Calculated properties

| compound | space group | case | functional | remark | result | observed |
|---|---|---|---|---|---|---|
| ordered Cd₀.₅Zn₀.₅Se | P3m1 | (112̄0) slab, d_slab = 6.2 Å | HSE06@PBE | - | calculated Eg^dir 2.836 eV | bulk Cd0.5Zn0.5Se (alloy, F-43m): band gap = 2.1 eV (experimental value quoted from Adachi's 2009 compilation) |
| ordered Ge₁.₅Si₁.₅N₄ | Cc | - | DFT (LDA) | doubtful: it includes the strain energy of another functional's geometry | enthalpy of formation -0.9 eV per atom | - |
| Ga₅NP₃As | Imm2 | - | DFT (r2SCAN) | - | calculated Eg^dir 0.874 eV | - |
| MoReS₂Se₂ | Cm | free-standing 2D crystal, 2L | PBE+D3(BJ) | - | cleavage energy 0.6 J m-2 | - |
| WGeSi | C2/m | (100) surface, 12.0 Å film | PET-OMAD-S (machine-learned potential) | - | surface formation energy 2.0 J m-2 | - |
| WS2 | P63/mmc | sheet, 1 layer | DFT (LDA) | doubtful: it includes the strain energy of another functional's geometry | enthalpy of formation -1.0 eV per atom | - |
| cubic ZnS | - | (110) slab, d_slab = 11.4 Å | PBE0@PBE | - | calculated bandgap 4.3 eV | bulk ZnS (sphalerite, F-43m): band gap = 3.6 eV |
| yttrium scandium indium nitride YScInN₃ | Imm2 | Ti_Y, 1 in every 5 substituted | MACE-MPA-0 (machine-learned potential) | - | substitution energy 0.1 eV | - |